DFT results

Compound, Space group, experiment, Method, Remark, Result
trigonal Gd₂GeAt₂, "P3̄m1, #164", -, r²SCAN+rVV10, -, ΘCW -72 K
orthorhombic Ca₂Au₃Zn, "Pmm2, #25", -, r2SCAN, -, average volume per atom 22 Å3/atom
BaAgO2, Cmcm, -, r2SCAN, -, calculated bandgap energy 0.0 eV
orthorhombic SrCeO₂Br, "Cmc2₁, #36", -, r²SCAN+U, -, average net Bader charge per Sr atom 1.59 e; average net Bader charge per Ce atom 2.01 e; average net Bader charge per O atom -1.38 e; average net Bader charge per Br atom -0.84 e
tetragonal Rb₂AuPuO₆, "I4/mmm, #139", -, r2SCAN, -, E_hull 22 meV per atom; crystal binding energy relative to isolated atoms 4.30 eV per atom; density 7.20 g/cm³; DFT+SOC formation energy -1.847 eV per atom
L12 VCo₃, -, -, r2SCAN, "metallic, and in good metals electrons carry most of the heat", "K/μ 1.95; longitudinal elastic wave velocity (vl) 6.56 km s⁻¹; transverse acoustic velocity 3.62 km s⁻¹; mean sound velocity vm 4.04 km s⁻¹; Debye temp. 543 K; κL,min 1.6 W/mK"
tetragonal SmRu₄B₄, "I4₁/acd, #142", -, r2SCAN, -, ΔHf -0.5 eV per atom
trigonal Rb₃TlBe₂F₈, "P3̄m1, #164", -, r2SCAN, -, Rb 4p orbital occupancy per atom 5.9; occupied Rb 4p band centre relative to the VBM -8.09 eV; Tl 6s orbital occupancy per atom 1.8; occupied Tl 6s band centre relative to the VBM -1.72 eV; Tl 6p orbital occupancy per atom 0.4; occupied Tl 6p band centre relative to the VBM -3.36 eV
triclinic C₁₀H₁₆N₁₀OS₂, "P1̄, #2", -, r²SCAN+rVV10, -, E_hull 176 meV per atom; crystal binding energy relative to isolated atoms 4.51 eV per atom; density 1.52 g/cm³
tetragonal Ni₅B₃, "I4/mcm, #140", -, r2SCAN, -, stiffness coefficient c11 393 GPa; stiffness coefficient c12 209 GPa; stiffness coefficient c13 222 GPa; stiffness coefficient c33 348 GPa; stiffness coefficient c44 111 GPa; stiffness coefficient c66 116 GPa
monoclinic Y₂Mo₂C₃, "C2/m, #12", -, r2SCAN, -, shear modulus 106 GPa; E-modulus 262 GPa; Poisson ratio 0.23; density 6.49 g/cm³; incompressibility K 161 GPa; universal anisotropy factor AU 0.29
HgAl2Te4, I-4, "density = 5.816 g/cm³ (chalcopyrite type, tetragonal, X-ray density)", r²SCAN+rVV10, -, shear modulus 18.5 GPa; E-modulus 46.8 GPa; Poisson ratio 0.27; density 5.65 g/cm³; incompressibility K 33.5 GPa; universal anisotropy factor AU 0.95
cubic TiMoCrMn, "F4̄3m, #216", -, r2SCAN, -, average net Bader charge per Ti atom 1.20 e; average net Bader charge per Mo atom -0.41 e; average net Bader charge per Cr atom -0.15 e; average net Bader charge per Mn atom -0.64 e
orthorhombic Hf₂AuN, "Cmcm, #63", -, r2SCAN, -, Hf 5d orbital occupancy per atom 2.8; centre of gravity of the occupied Hf 5d states with respect to the Fermi energy -3.14 eV; Au 5d orbital occupancy per atom 9.5; centre of gravity of the occupied Au 5d states with respect to the Fermi energy -5.16 eV; N 2p orbital occupancy per atom 4.1; centre of gravity of the occupied N 2p states with respect to the Fermi energy -5.63 eV
triclinic C₃₂H₃₂N₂, "P1̄, #2", -, r²SCAN+rVV10, -, CBM effective mass 4.90 m0
YCrNpO6, P-31c, -, r²SCAN+U, -, average volume per atom 13 Å3/atom
tetragonal Mg₂Pt₉Cu, "P4/mmm, #123", -, r2SCAN, -, DOS(EF) 0.85 per eV per atom
scheelite-type barium molybdate, -, band gap = 4.43 eV (Urbach fit of absorption edge), HSE06, -, calculated bandgap energy 5.6 eV
trigonal K₂SnS₆O₂₁, "P3̄, #147", -, HSE06, -, calculated bandgap energy 5.8 eV
C7H7Cl2NO2S, P-1, -, r²SCAN+rVV10, -, C 2p orbital occupancy per atom 2.8; occupied C 2p band centre relative to the VBM -5.12 eV; H 1s orbital occupancy per atom 0.6; occupied H 1s band centre relative to the VBM -6.19 eV; O 2p orbital occupancy per atom 4.8; occupied O 2p band centre relative to the VBM -3.79 eV
SrGa2Te4, I422, -, r²SCAN+rVV10, -, occupied Te 5p band centre relative to the VBM -1.99 eV
LiCa2NSe, P4/mmm, -, r2SCAN, -, energy offset between the first and second valence bands 0.00 eV
cubic InZr₄S₈, "F4̄3m, #216", -, r2SCAN, -, Fermi-level DOS projected onto In 5s orbitals (per eV per In atom) 0.14; Fermi-level DOS projected onto In 5p orbitals (per eV per In atom) 0.037; Fermi-level DOS projected onto Zr 4d orbitals (per eV per Zr atom) 0.69; Fermi-level DOS projected onto S 3p orbitals (per eV per S atom) 0.073
trigonal KBiMgBr₆, "P312, #149", -, r²SCAN+rVV10, -, shortest Mg–Br distance 2.68 Å; shortest Bi–Br distance 2.87 Å; shortest K–Br distance 3.22 Å